DFT results

Measurements on MnFeNiGa (F-43m) find a saturation moment per atom of 0.8625 μB (5 K, SQUID magnetometry).
Task: estimate the r2SCAN + spin-orbit coupling result for quaternary Heusler MnFeNiGa.
Answer: magnetic polarization J (spin only) 0.95 T

Q: What does r2SCAN + spin-orbit coupling give for tetragonal Cs2EuBr4 (I4/mmm)?
A: The magnetic polarization J (spin only) is 0.27 T.

Task: estimate the r2SCAN + spin-orbit coupling result for tetragonal CrFe2Ni (I4/mmm).
Answer: magnetic polarization J (spin only) 0.63 T

Q: What does r2SCAN + spin-orbit coupling give for rhombohedral Y3Mn3S8 (R-3m)?
A: The magnetic polarization J (spin only) is 0.51 T.

Q: What does r2SCAN + spin-orbit coupling give for orthorhombic Mn5Sb2 (Ibam)?
A: The magnetic polarization J (spin only) is 0.13 T.

Q: What does r2SCAN + spin-orbit coupling give for cubic CuTi2Te4 (Fd-3m)?
A: The magnetic polarization J (spin only) is 0.07 T.

Q: What does r2SCAN + spin-orbit coupling give for ZrFe4Sb (F-43m)?
A: The magnetic polarization J (spin only) is 1.19 T.

Task: estimate the r2SCAN + spin-orbit coupling result for cubic ZnCr5Se8 (F-43m).
Answer: magnetic polarization J (spin only) 0.63 T

Q: What does r2SCAN + spin-orbit coupling give for Ti2Co21B6 (Fm-3m)?
A: The magnetic polarization J (spin only) is 1.07 T.

Q: What does r2SCAN + spin-orbit coupling give for tetragonal VO2 (I4/m)?
A: The magnetic polarization J (spin only) is 0.32 T.

Q: What does r2SCAN + spin-orbit coupling give for orthorhombic Fe2CoAl (Pmmm)?
A: The magnetic polarization J (spin only) is 1.56 T.

Q: What does r2SCAN + spin-orbit coupling give for tetragonal FeAgZn4 (P4/mmm)?
A: The magnetic polarization J (spin only) is 0.37 T.

Q: What does r2SCAN + spin-orbit coupling give for cubic VIrAl2 (Fm-3m)?
A: The magnetic polarization J (spin only) is 0.58 T.